crystal & space group & case & method & result & experiment \\
\hline
monoclinic arsenic selenide & - & - & PBE+D3(BJ) & formation energy from the elements -0.09 eV per atom & formation enthalpy -102.5 kJ/mol, or -0.2125 eV/atom (monoclinic, 298.15 K) \\
rocksalt zinc(II) oxide & Fm$\bar{3}$m, no. 225 & point defect O$_{\mathrm{i}}^{0}$, zinc-rich, 32 atoms/cell & PBE & E$_{f}$ 4.40 eV & - \\
LiNbO3-type magnesium metatitanate & R3c, no. 161 & - & rigid-ion Morse (force field) & second-order elastic constant C$_{44}$ 97.92 GPa; maximum zone-centre phonon frequency ω$_{max}$ of the modelled cell 822.0 cm⁻¹; Hill-averaged Poisson ratio 0.274; polycrystalline longitudinal sound velocity 9.265 km/s; polycrystalline shear wave velocity 5.170 km/s; Debye characteristic temperature from elastic data 788.0 K & MgTiO3 (R-3): Debye temperature 687 K (from elastic constants, from the density and sound velocities measured by Liebermann); MgTiO3 (ilmenite structure, R-3): longitudinal speed of sound 8.38 km/s (polycrystal), transverse speed of sound 4.49 km/s (polycrystal) \\
Al$_{2}$N$_{5}$Sc$_{3}$ & R$\bar{3}$m, no. 166 & - & HSEsol & computed widest gap in the density of states around E$_{F}$ 1.515 eV; computed HOMO-LUMO energy gap ΔE$_{HL}$ 1.515 eV & - \\
WP2 & C2/m & (100) surface, 11.2 Å film & PET-OMAD-S (machine-learned potential) & γ$_{surf}$ 1.70 J/m^2 & - \\
O$_{4}$TiV & I$\bar{4}$m2, no. 119 & - & MACE-MPA-0 (machine-learned potential) & atomic volume 11.6 A^3/atom & - \\
yttrium monochloride & R$\bar{3}$m, no. 166 & - & LDA & density of states N(E) averaged over approximately E$_{F}$ ± 0.2 eV 1.579 states/eV per atom; mean Fermi velocity ⟨v$_{F}$⟩ 0.929 10⁵ m/s & - \\
CdClHO (11$\bar{2}$0) surface & P6$_{3}$mc, no. 186 & 3.7 Å thick film & r2SCAN & IP 7.84 eV & - \\